Calculated properties

Q: What does MACE-MPA-0 (machine-learned potential) give for MnSe [R-3m] (+2% biaxial strain parallel to (0001), zero out-of-plane strain)?
A: The strain energy per atom is 6.683 meV per atom and the avg. in-plane stress (+ = tension) is 2.606 GPa.

Q: What does PET-OMat-S (machine-learned potential) give for PtPdNi2Ge4 [Pm]?
A: The mean atomic volume is 15 Å³/atom.

Q: What does CHGNet 0.3.0 (machine-learned potential) give for ilmenite-type KSbO3?
A: The mean atomic volume is 16 Å³/atom.
Measurements on it find a volume of 15.11 Å³/atom (diffraction).

Q: What does PBEsol give for TiTa2NbC4 [P2/m] (+1.5% biaxial strain parallel to (001), zero out-of-plane strain)?
A: The DOS within ~0.2 eV of E_F is 0.350 states/eV per atom, the strain energy per atom is 10.84 meV per atom and the avg. in-plane stress (+ = tension) is 10.58 GPa.

Q: What does LDA give for NaYAsBr [R3m] (under 2 GPa pressure)?
A: The min. optical phonon freq. at Γ (imag. as negative) is 87.58 1/cm.

Task: estimate the LDA result for ordered TiGa0.5Al0.5 [Pmm2] ([100] axis strained uniaxially by +3%).
Answer: mean atomic volume 15 Å³/atom

Q: What does LDA give for CoRuGeSi [P4mm]?
A: The mean atomic volume is 12 Å³/atom.

Task: estimate the PET-OMat-S (machine-learned potential) result for Rb2GeSe3 [C2/m] (-1.5% biaxial strain in the (001) plane).
Answer: mean atomic volume 36 Å³/atom
Measurements on unstrained Rb2GeSe3 (C2/m) find a volume of 33.99 Å³/atom (diffraction).